First-principles data

r2SCAN run on Ba3MnSb2O9 [P-3m1], Bi substituting for Sb, 1 in 4 (remark: doubtful) finished: substitution energy = 1.35 eV
sX-LDA run on (11-20) Au3ZnSn3 surface [R-3], d_slab = 7.9 Å finished: work function = 4.42 eV
r2SCAN run on (001) PdAgF4 surface [P21/c], d_slab = 5.6 Å finished: surface energy = 0.43 J/m²
optB88-vdW run on (11-20) Sr2CN2F2 surface [P-3m1], d_slab = 6.0 Å finished: electron affinity = 1.56 eV
LAK run on RbLi2AsCl6 [R-3] (remark: doubtful: it includes the strain energy of another functional's geometry) finished: formation energy = -1.64 eV per atom
r2SCAN run on AuCu2Sn [Amm2], Li substituting for Cu (LiCu) (site 2 of 3), doped with 25% lithium finished: density of states within about 0.4 eV of the Fermi level = 0.257 states/eV per atom
HSEsol run on SrCuNiP2 [I-4m2], (100) surface, 8.0 Å film (remark: doubtful: it includes the strain energy of another functional's geometry) finished: surface energy = 1.18 J/m²
HSE06 run on (010) VNiGe surface [P21/m], d_slab = 6.1 Å finished: work function = 4.68 eV
CAM-B3LYP run on Ga2Se3 [I41md] finished: calculated widest gap near the Fermi level = 5.450 eV, calculated gap between filled and empty levels = 5.450 eV [observed: Ga2Se3 (phase not stated): band gap = 1.9 eV]
r2SCAN run on (010) LaCoN3 surface [C2/m], d_slab = 8.0 Å finished: ionization potential = 2.67 eV
HSE06 run on MgH4O2At2 [C2/m], neutral O vacancy (VO), 36-atom simulation cell, with respect to the elemental phases finished: formation energy = 3.67 eV
HISS+SOC run on (010) K2PbSn2Se4 surface [C2/m], d_slab = 6.2 Å finished: calculated band gap = 1.53 eV
LDA run on UAl3 [Pm-3m], Sn substituting for Al (SnAl), 1 out of 24 (remark: not the ground state) finished: substitution energy = -0.18 eV
HSE06+D3(BJ) run on Sn3Pt2S10 [C2/m], Br substituting for S (BrS) (site 1 of 5), 1 out of 30 finished: calculated widest gap near the Fermi level = 1.876 eV, calculated gap between filled and empty levels = 0.000 eV
optB86b-vdW run on (010) VMoAs4 surface [Cm], d_slab = 9.8 Å (remark: doubtful: it includes the strain energy of another functional's geometry) finished: surface energy = 1.64 J/m²
PBEsol run on PdTe2 [Pnma], neutral interstitial C (C_i), Te-rich limit, 24-atom supercell finished: formation energy = 3.93 eV
PET-OMAD-S (machine-learned potential) run on ordered Rb0.5Na0.5PbAs [P3m1], Sb substituting for Pb (SbPb) (site 2 of 2), 1 out of 8 finished: substitution energy = 0.22 eV
AM05 run on RuNiCu2Al4 [Amm2], Cd substituting for Al (CdAl) (site 1 of 2), 1 out of 16 finished: density of states within about 0.4 eV of the Fermi level = 0.321 states/eV per atom
r2SCAN run on Ti2Pt3Cu3 [R32] finished: lattice constant a = 7.034 Å, lattice constant c = 8.006 Å, density = 12.66 g/cm³, mean distance to the nearest neighbour = 2.509 Å, shortest distance between two atoms = 2.469 Å
r2SCAN run on ScPt2Ge [Cmcm] finished: density = 12.67 g/cm³, mean distance to the nearest neighbour = 2.596 Å, lattice constant a = 3.645 Å, lattice constant b = 10.28 Å, lattice constant c = 7.103 Å, mean distance from Ge to its 9 nearest neighbours = 2.666 Å
HSE06 run on HfCoAl5 [P4/mmm], neutral Co on the Al site (CoAl) (12-fold site), periodic cell with 28 atoms finished: density of states within about 0.4 eV of the Fermi level = 0.242 states/eV per atom
PBEsol+DMFT run on TaRhCo4 [F-43m], Sc substituting for Ta (ScTa), 1 out of 4 finished: largest lasting moment of a d shell in the paramagnet = 0.655 μB, largest instantaneous moment of a d shell = 1.563 μB
LDA run on ordered In0.75Ga0.25Se0.75S0.25 [Pm], nanosheet, number of layers: 1 (remark: doubtful) finished: electron affinity = 4.53 eV
PBEsol run on La2Rh4AgAs3 [P-4m2], neutral Rh vacancy (site 2 of 3), 30-atom cell (remark: doubtful: it relaxed to a cell whose proportions differ from the given one's by over 8%) finished: density of states within about 0.4 eV of the Fermi level = 0.575 states/eV per atom
r2SCAN run on Sn6Si3Ge [Cm] finished: density = 5.031 g/cm³, mean distance to the nearest neighbour = 2.572 Å, lattice constant a = 22.63 Å, lattice constant b = 4.322 Å, lattice constant c = 6.088 Å, β of the conventional cell = 105.5 °
PBEsol run on TbNi2P2 [I4/mmm] finished: volume = 13.6 Å³ per atom [observed: volume = 14.01 Å³/atom (diffraction)]
PBEsol run on ordered RbCuS0.5Te0.5 [Amm2], N substituting for S (NS), 1 out of 6 finished: net spin moment of the cell = 1 μB, largest spin moment on one atom = 0.407 μB
PBEsol run on Nb2C [P-3m1], Ti substituting for Nb, 1 in 18 finished: density of states within about 0.4 eV of the Fermi level = 0.539 states/eV per atom
MS-B86bl run on Ag4Au5Cu [P2/m] (remark: doubtful: it includes the strain energy of another functional's geometry) finished: energy of mixing from Ag9Cu and Au9Cu in the P2/m structure = -67.53 meV/atom
HISS run on (110) LiTaIrAl surface [F-43m], d_slab = 10.8 Å (remark: doubtful: it includes the strain energy of another functional's geometry) finished: surface energy = 2.79 J/m²
r2SCAN run on Mn2Zn5 [C2/c] (remark: not the ground state) finished: shortest distance between two atoms = 2.670 Å
HSE06 run on CoSi4 [I4/mmm], Ni substituting for Co (NiCo), 1 out of 5 finished: density of states within about 0.4 eV of the Fermi level = 0.210 states/eV per atom